DFT results

In3GaPSb3 in R3m | r²SCAN | mean atomic volume 31 Å³ per atom
CaIn2S4 in Cccm | PET-OMat-S (machine-learned potential) | mean atomic volume 25 Å³ per atom; vs lab value: CaIn2S4 (Fd-3m): volume 22.33 Å³/atom (diffraction)